DFT results

1. aragonite-type PbCO3: HSE06+D3 (remark: D3 may have made this false) lattice parameter a 6.093 Å, cell parameter along the b axis 5.171 Å, c-axis length 8.506 Å [lab value: a = 6.141, b = 5.179, c = 8.492 Å (diffraction, on the paper's own axes)]